## antifluorite magnesium germanide in Fm3̄m
vdW-DF-cx results
polycrystalline shear modulus in the Voigt-Reuss-Hill approximation: 44.42 GPa
E_Hill: 103.9 GPa
elastic stiffness constant C11: 113.2 GPa
elastic stiffness constant C12: 21.95 GPa
elastic stiffness constant C44: 43.62 GPa
measured: shear modulus 46.9 GPa (single crystal, isotropic average of measured single-crystal elastic constants), C11 118 GPa (single crystal, 298 K, adiabatic), C12 23 GPa (single crystal, 298 K, adiabatic), C44 47 GPa (single crystal, 298 K, adiabatic)

## AlIn₅NAs₅ in Cm
PET-OMat-S (machine-learned potential) results
polycrystalline shear modulus in the Voigt-Reuss-Hill approximation: 26.71 GPa
E_Hill: 68.89 GPa
VRH Poisson's ratio: 0.290
Vickers hardness (empirical model): 4.033 GPa
longitudinal acoustic velocity (polycrystalline average): 4.124 km/s
polycrystalline transverse sound velocity: 2.244 km/s

## AlCd₂Cu₅ in I4/mmm
MACE-MPA-0 (machine-learned potential) results
polycrystalline shear modulus in the Voigt-Reuss-Hill approximation: 37.17 GPa
E_Hill: 99.84 GPa
elastic stiffness constant C11: 178.7 GPa
elastic stiffness constant C12: 35.94 GPa
elastic stiffness constant C13: 99.30 GPa
elastic stiffness constant C33: 130.9 GPa

## Cu₄Co₅Ge₂Sb in P3m1
PET-OMat-S (machine-learned potential) results
polycrystalline shear modulus in the Voigt-Reuss-Hill approximation: 24.92 GPa
E_Hill: 70.65 GPa
elastic stiffness constant C11: 225.9 GPa
elastic stiffness constant C12: 124.2 GPa
elastic stiffness constant C13: 93.64 GPa
elastic stiffness constant C33: 211.8 GPa